Calculated properties

Q: What does HSE give for Al₂NP in R3m, #160 (+1.6% uniaxial deformation along [11̄00], cell otherwise fixed)?
A: The calculated bandgap energy is 0.24 eV.

Q: What does optB86b-vdW give for ordered NbS₁.₅Te₀.₅ in Pmn2₁, #31?
A: The calculated bandgap energy is 0.00 eV.

Task: estimate the LDA result for Ag2Se in Pn-3m (at 1 GPa).
Answer: volume 27.5 Å^3/atom
In the lab, Ag2Se (P212121) at ambient pressure shows a volume of 19.86 Å³/atom (290 K, diffraction).

Task: estimate the PET-OMat-S (machine-learned potential) result for rock-salt NaF in Fm-3m (+1.5% biaxial strain in the (111) plane).
Answer: volume 13.2 Å^3/atom
Experiment gives unstrained NaF (Fm-3m) a volume of 12.49 Å³/atom (341 K, diffraction).

Q: What does LDA give for a 2D slab of HfSSe (uniaxially strained by -0.8% along a shortest lattice vector)?
A: The E_strained − E_unstrained is 0.797 meV atom⁻¹ and the 2D uniaxial stress σ (positive in tension) is -0.642 N/m.

Task: estimate the rSCAN result for AsGaIn₂Sb₂ in P3m1, #156.
Answer: volume 30.9 Å^3/atom

Task: estimate the GGA-PBEsol result for Fe₃MnNi₄ in P2/m, #10 ((001) plane strained biaxially by -0.75%).
Answer: volume 10.6 Å^3/atom

Q: What does GGA-PBEsol give for Ba3TaTi2O9 in P4/mmm?
A: The volume is 12.9 Å^3/atom.